Calculated properties

[SevenNet-0 (machine-learned potential)] InAlN2 (R3m), +1.5% biaxial strain in the (10-10) plane: strain energy E_s = 5.484 meV per atom, mean in-plane stress (negative in compression) = 4.341 GPa
[HSE06] AgAlGeO₄ (I4̄, tetragonal): calculated E_gap = 3.46 eV
[r²SCAN] ScTiN (P6̄m2, hexagonal), fixed ScZrN cell: average DOS within approximately ±0.2 eV of the Fermi level = 0.557 states/eV per atom, isotropically averaged Drude plasma energy = 1.795 eV, Drude plasma frequency for light polarized in the basal plane = 1.921 eV, c-axis Drude plasma frequency = 1.510 eV, direction-averaged ρλ = 40.48 10⁻¹⁶ Ω m², in-plane ρ_0 × λ (⊥ c) = 39.49 10⁻¹⁶ Ω m²
[PBEsol+DMFT] VPd3 (Pm-3m), +0.75% uniaxial strain along [111] (remark: not the ground state): max. long-lived d moment (PM state) = 1.737 μB, largest instantaneous d-shell moment m_inst = 2.447 μB, mass enhancement m*/m = 2.591
[SevenNet-0 (machine-learned potential)] NbNi₂ (Cmcm, orthorhombic), +1.6% biaxial strain in (001), no Poisson relaxation: strain energy E_s = 9.686 meV per atom, mean in-plane stress (negative in compression) = 7.107 GPa
[PET-OMAD-S (machine-learned potential)] MgTiCu₂Ga₂ (P3̄m1, trigonal): single-crystal elastic constant C44 = 33.94 GPa, isotropic Poisson ratio (VRH) = 0.260, isotropic aggregate V_P = 4.939 km s⁻¹, polycrystalline shear wave velocity = 2.812 km s⁻¹, elastic Debye temperature θ_D = 378.3 K
[r²SCAN] Cu₂ZnSiSe₂Te₂ (C2, monoclinic): hole effective mass (harmonic mean over directions) = 0.268 m_0
[rSCAN] NbIr3 (Pm-3m), at 2 GPa: atomic volume = 14.8 Å³/atom; vs experiment: NbIr3 (Pm-3m) at ambient pressure: volume 14.72 Å³/atom (diffraction)
[r²SCAN] Tl₄SbBi₃ (P4̄3m, cubic) (remark: without LO-TO splitting): highest Γ-point phonon frequency = 129 cm⁻¹
[PBEsol] Cd₂MgS₂Te (Imm2, orthorhombic) (remark: doubtful): hole effective mass (harmonic mean over directions) = 0.551 m_0
[DD-PBE0] ordered MgS₀.₆Se₀.₄ (Cm, monoclinic), ε_biax = -2.4% in the (001) plane: calculated E_gap = 4.51 eV
[HSE06] HfMnGa (I4mm, tetragonal) (remark: without LO-TO splitting): highest Γ-point phonon frequency = 238 cm⁻¹
[r²SCAN] ordered Mg₀.₂Cd₀.₂Zn₀.₆Se (Imm2, orthorhombic): lowest ω_opt(Γ) (< 0 if imaginary) = 39.37 cm⁻¹, lattice thermal conductivity (κ_xx + κ_yy + κ_zz)/3 at room temperature = 7.106 W m-1 K-1, Tr(κ_L)/3 at room temperature with zero isotopic mass variance = 7.381 W m-1 K-1
[SG4] BSe (R-3m) (remark: doubtful: it includes the strain energy of another functional's geometry): ΔE_f = -0.16 eV/atom
[HSE06] MgPt₅P (P4/mmm, tetragonal) (remark: without LO-TO splitting): highest Γ-point phonon frequency = 339 cm⁻¹
[PBEsol] SrLaPd2 (P4/mmm): lowest ω_opt(Γ) (< 0 if imaginary) = 57.26 cm⁻¹, phonon-induced electrical resistivity parallel to the basal plane at room temperature = 17.15 μΩ-cm, ρ_ph(300 K) along c = 21.51 μΩ-cm, electron-phonon coupling parameter = 0.268, 300 K electron mean free path = 9.951 nm
[r²SCAN] RbPbTlBr6 (P312), +0.75% biaxial strain in the (11-20) plane: relative permittivity ε_r (electronic contribution, averaged over directions) = 3.399, long-wavelength index of refraction (isotropic average) = 1.844
[PBEsol] MgBeSi₂As₄ (I4̄, tetragonal): elastic Debye temperature θ_D = 378.9 K
[r²SCAN] Ta₂AlCo₅ (C222, orthorhombic): ΔE_f = -0.12 eV/atom
[PBEsol] FeB-type HfSi: average DOS within approximately ±0.2 eV of the Fermi level = 0.221 states/eV per atom
[rev-vdW-DF2] AsOBr (P4/nmm, tetragonal): average electron effective mass = 0.25 m_0
[PET-MAD-S 1.6 (machine-learned potential)] TaZn (P4/mmm, tetragonal): single-crystal elastic constant C11 = 229.5 GPa, single-crystal elastic constant C12 = 100.9 GPa, single-crystal elastic constant C13 = 149.6 GPa, single-crystal elastic constant C33 = 201.9 GPa, single-crystal elastic constant C44 = 123.5 GPa
[PET-OMat-S+D3(BJ) (machine-learned potential)] lime (CaO), ε_biax = -2% in the (110) plane: atomic volume = 13.4 Å³/atom; vs experiment: unstrained CaO (Fm-3m): volume 13.91 Å³/atom (diffraction)
[r²SCAN] MgSc₂ZrN₄ (I4̄2m, tetragonal): hole effective mass (harmonic mean over directions) = 1.849 m_0
[r²SCAN] Al6C3TeS2 (C2): calculated E_gap = 0.24 eV
[vdW-DF-cx] Ba₂MgInAu₄Zn₄ (C2/m, monoclinic): calculated E_gap = 0.00 eV
[r²SCAN] Cu₃ZnAl₂ (P4/mmm, tetragonal): ρλ product along [001] = 13.74 10⁻¹⁶ Ω m²
[PBEsol] KI₂ (C2/m, monoclinic): theoretical density = 3.149 g/cm³, mean NN distance = 3.196 Å, a = 9.250 Å, b-axis length = 5.256 Å, c-axis length = 13.16 Å, angle between the a and c axes of the conventional cell = 105.1 deg
[r²SCAN] Na3SeO4F (P-43m) (remark: doubtful): hole effective mass (harmonic mean over directions) = 4.708 m_0
[r²SCAN] Li2ScBO4 (I-4): ΔE_f = -2.75 eV/atom
[PET-OMat-S (machine-learned potential)] L10 AuCu, under uniaxial strain of +2% in the [110] direction: lowest ω_opt(Γ) (< 0 if imaginary) = 150.0 cm⁻¹
[r²SCAN] Ba2GaAl7 (P-4m2): electrical resistivity at 300 K = 27.2 μΩ-cm